## HfSeTe (No. 156), +2% biaxial strain in the (0001) plane
r²SCAN+D3(BJ) results
volume per atom: 28.9 Å3/atom

## WReS3Se (No. 156)
r²SCAN+D3(BJ) results
volume per atom: 18.3 Å3/atom

## AgInAu (Ima2)
DFT-PBEsol results
volume per atom: 19.0 Å3/atom

## Nb3Pd2 (I4/mmm)
DFT-HSE06 results
volume per atom: 16.4 Å3/atom

## Zr6Al3CN2 (No. 12)
DFT-r2SCAN results
volume per atom: 16.7 Å3/atom

## MgGeP2 (I-42d)
DFT-PBEsol results
volume per atom: 21.9 Å3/atom

## Co3PdSi4 (No. 146)
GFN1-xTB (tight binding) results
volume per atom: 12.3 Å3/atom

## SnSi3 (No. 10)
PET-MAD-S 1.6 (machine-learned potential) results
volume per atom: 23.5 Å3/atom

## Ca3Zn5S5Se3 (No. 156)
PET-OMat-S+D3(BJ) (machine-learned potential) results
volume per atom: 24.4 Å3/atom

## CoCu7 (Fmmm)
EAM (force field) results
volume per atom: 11.7 Å3/atom

## PbLaO2F (No. 11)
DFT-r2SCAN results
volume per atom: 19.8 Å3/atom

## BaZrAsPO8 (No. 8), -2.4% biaxial strain in the (001) plane
DFT-r2SCAN results
volume per atom: 15.0 Å3/atom

## thortveitite-type Lu2Si2O7
DFT-r2SCAN results
volume per atom: 12.5 Å3/atom
observed: volume = 12.51 Å³/atom (293 K, diffraction)

## SnGe3C2 (No. 156), at 5 GPa
DFT-r2SCAN results
volume per atom: 16.2 Å3/atom

## NSe2 (No. 204)
PET-OMat-S+D3(BJ) (machine-learned potential) results
volume per atom: 22.4 Å3/atom

## VS (No. 187)
DFT-PBEsol results
volume per atom: 12.7 Å3/atom
observed: VS (P63/mmc): volume = 14.21 Å³/atom (diffraction)

## In2GaAlAs4 (No. 115)
DFT-r2SCAN results
volume per atom: 25.5 Å3/atom

## LaAlSeS (No. 6)
DFT (LDA) results
volume per atom: 22.3 Å3/atom

## NbVO5 (No. 40)
DFT-r2SCAN results
volume per atom: 20.3 Å3/atom

## W2PtPd3 (Pmm2)
DFT-HSE06 results
volume per atom: 14.8 Å3/atom

## La2Au4ZnGaIn2 (No. 21)
MACE-MPA-0 (machine-learned potential) results
volume per atom: 23.0 Å3/atom

## ZnAsS3 (No. 12)
HSE06+D3 results
volume per atom: 21.1 Å3/atom

## MgCu2SiTe4 (No. 121)
OFR2 results
volume per atom: 27.1 Å3/atom

## NiAl3 (P-1)
DFT-PBEsol results
volume per atom: 13.9 Å3/atom

## AuGe2SiP4 (No. 42)
DFT-r2SCAN results
volume per atom: 20.3 Å3/atom

## HfNiP (No. 187)
rSCAN results
volume per atom: 14.3 Å3/atom

## K2NaCaF6 (No. 225), at 6 GPa
r²SCAN+D3(BJ) results
volume per atom: 14.7 Å3/atom

## Rb3K3TeS2Se3 (No. 146), +0.75% uniaxial strain along [1-100]
DFT-r2SCAN results
volume per atom: 37.3 Å3/atom

## YNiCuZn (No. 160)
PET-OMat-S (machine-learned potential) results
volume per atom: 17.1 Å3/atom

## InAlTe2 (No. 140)
WC results
volume per atom: 28.8 Å3/atom

## Ba2TlTaO6 (No. 225), +1.6% uniaxial strain along [001]
DFT-r2SCAN results
volume per atom: 15.1 Å3/atom

## Rb3La3S3Te2Se (No. 8)
SevenNet-0 (machine-learned potential) results
volume per atom: 35.3 Å3/atom